Simulation summary

[SevenNet-l3i5 (machine-learned potential)] orthorhombic Mo₂PdSi₃ [Amm2, no. 38] (remark: without LO-TO splitting): highest zone-center phonon frequency = 364 cm-1
[PBEsol] tetragonal AgInMg₂S₄ [I4̄2m, no. 121]: static dielectric constant = 8.2
[PBEsol] tetragonal Hf₂Ni₅RuZr₄ [I4mm, no. 107] (remark: doubtful: the cell and its end members may not have kept one structure): energy of mixing from HfZr2Ru3 and HfZr2Ni3 in the P4/mmm structure = 12.78 meV/atom
[MACE-MPA-0 (machine-learned potential)] hexagonal scandium disilicide (ScSi₂) [P6/mmm, no. 191], lattice fixed to that of YSi₂ (remark: without LO-TO splitting): highest zone-center phonon frequency = 373 cm-1
[PET-OMAD-S+D3(BJ) (machine-learned potential)] orthorhombic Cd₃SSe₄Zn₂ [Imm2, no. 44], -0.75% equibiaxial strain in (001): volume = 24.1 Å³/atom
[SCAN] K2HfRuO6 [Fm-3m] (remark: doubtful: it includes the strain energy of another functional's geometry): formation energy = -2.19 eV/atom
[LDA] rhombohedral PRbSn [R3m, no. 160]: hole mass (harmonic mean over directions) = 0.284 m_e
[GFN1-xTB (tight binding)] orthorhombic titanium (Ti) [Fddd, no. 70] (remark: doubtful: it relaxed to a cell whose proportions differ from the given one's by over 8%): volume = 18.7 Å³/atom; vs measured: Ti (P63/mmc): volume 17.66 Å³/atom (diffraction)
[PBEsol] cubic Li₂PTl [Fm3̄m, no. 225]: lowest optical phonon at the zone centre (negative if imaginary) = 59.22 cm⁻¹
[PBEsol] trigonal BrO₆PdRb [P312, no. 149]: static dielectric constant = 8.6
[r²SCAN] tetragonal AsLuO₈TaY [I4̄m2, no. 119]: theoretical smallest direct gap = 4.743 eV
[optB86b-vdW] rhombohedral Cu₃Ir₄ [R3, no. 146], external pressure of 10 GPa: density of states within about 0.2 eV of the Fermi level = 0.944 states/eV per atom